First-principles data

Ta2CrIr (P4/mmm, no. 123), at 8 GPa; r²SCAN; a 3.097 angstrom; length of lattice vector c 6.216 angstrom; mass density 16.88 g/cm³; nearest-neighbor distance averaged over all atoms 2.658 angstrom; distance from tantalum to the closest atom in its first coordination shell 2.630 angstrom; d_max from Ta to its first coordination shell 3.303 angstrom
KSeBiS (Cm, no. 8); PBE0 (remark: doubtful: the cell is unstable against strain in DFT); bulk elastic modulus 12 GPa
Y3Sc2GaN6 (P4/mmm, no. 123); HSE06; theoretical band gap 1.19 eV
BiSbSe2Te (P21/m, no. 11), at 3 GPa; HSE06+D3(BJ); atomic volume 26.5 Å^3/atom
VZrTa2Ge2 (I4mm, no. 107); r²SCAN; average DOS within approximately ±0.2 eV of the Fermi level 0.441 states/eV per atom
Sc2ZnO4 (R3m), at 4 GPa; HSE06; theoretical direct band gap 4.824 eV
NbVS5 (Pnma); PBEsol; formation energy per atom -0.53 eV atom⁻¹
La2Al2SeS3 (Cm, no. 8); WC+SOC; theoretical band gap 0.18 eV
LuInS2 (R3m); r²SCAN0; theoretical direct band gap 3.390 eV
TiAu2 (I4/mmm), +2.4% uniaxial strain along [100]; LDA; atomic volume 16.1 Å^3/atom; vs expt.: unstrained TiAu2 (I4/mmm): volume = 16.74 Å³/atom (diffraction)
ZrTiBSe (P-6m2, no. 187), using the ZrTiCSe cell parameters; WC; average DOS within approximately ±0.2 eV of the Fermi level 0.513 states/eV per atom
MgZnTe2 (P-4m2, no. 115), uniaxial strain ∥ [001]: -2.4%; r²SCAN; average κL at 300 K 11.75 W/mK; κ_lat ⊥ c at 300 K 12.16 W/mK; c-axis component of the lattice thermal conductivity tensor at 300 K 10.92 W/mK; average κL at 300 K (isotopically pure) 12.22 W/mK